NaAuPb (Fmmm)
functional: r2SCAN+rVV10+SOC
remark: doubtful: it includes the strain energy of another functional's geometry
E_f: -0.21 eV per atom

In2Ga2SSe3 (P3m1), As substituting for S, 1 in 4
functional: r²SCAN
remark: doubtful: it includes the strain energy of another functional's geometry
ΔE_sub: 1.34 eV

HfZrSn2Se8, 2D sheet
functional: r²SCAN
remark: doubtful: the cell and its end members may not have kept one structure
mixing enthalpy ΔH_mix with respect to Hf3ZrSe8 and ZrSn3Se8 in the same 2D structure: 23.83 meV atom⁻¹

Ni3Zn2Ga (P4/mmm), (110) surface, 3.9 Å film
functional: r²SCAN
remark: doubtful: it includes the strain energy of another functional's geometry
surface energy σ: 1.66 J/m²

MoP2 (Cmc21)
functional: GGA-PBE
remark: doubtful: it includes the strain energy of another functional's geometry
E_f: -0.54 eV per atom

Zr2TiN3 (P-3m1), point defect Mn(Ti), 1 in every 4 substituted
functional: GGA-PBEsol
spin polarisation of the electronic states near the Fermi level: 13.03 %

W2S3Se (Pm), 2D sheet, thickness of 3 layers
functional: HSE06@PBE
remark: doubtful
ionisation energy: 5.44 eV

InGaP2 (Pmn21), point defect Fe(Ga), 1 in every 8 substituted
functional: r2SCAN+rVV10
net magnetic moment of the simulation cell (spin only): 5 Bohr magnetons
largest local magnetic moment (spin contribution): 3.470 Bohr magnetons

CsLaNF (R3m), O substituting for N, 1 in 7
functional: GGA-PBEsol
remark: doubtful
net magnetic moment of the simulation cell (spin only): 0.407 Bohr magnetons
largest local magnetic moment (spin contribution): 0.043 Bohr magnetons

rhombohedral WS2, 2D sheet, thickness of 2 layers
functional: r2SCAN+rVV10
remark: doubtful
ionisation energy: 5.41 eV
lab value: WS2 (R3m): ionisation energy 5.74 eV (film, 1 layer)

InGaZnO4 (11-20) (R3m), 4.9 Å thick layer
functional: r²SCAN
E_vac − E_CBM: 4.38 eV

FeCo2, (001) film, about 8 Å thick ({0001} on the underlying hexagonal axes)
functional: WC
magnetic moment: 1.93 μB/atom